Simulation summary

Experimentally, Si (Fd-3m) has a volume of 20.02 Å³/atom (diffraction). Calculations on diamond cubic Si (Fd-3m) with spline MEAM (force field) yield a cell volume per atom of 20.0 A^3/atom.
In the lab, CuAl2 (I4/mcm) shows a volume of 14.96 Å³/atom (diffraction). With DFT (LDA), we obtain for copper dialuminide (P3̄m1) a cell volume per atom of 13.9 A^3/atom.
With SevenNet-l3i5 (machine-learned potential), we obtain for ScAlN₂ (P3m1) (+0.8% equibiaxial strain in (0001)) a cell volume per atom of 12.7 A^3/atom.
When unstrained PbSe (Fm-3m) is measured, the volume is 28.45 Å³/atom (120 K, diffraction). Calculations on clausthalite (lead(II) selenide) (+1.5% equibiaxial strain in (001)) with WC yield a cell volume per atom of 29.1 A^3/atom.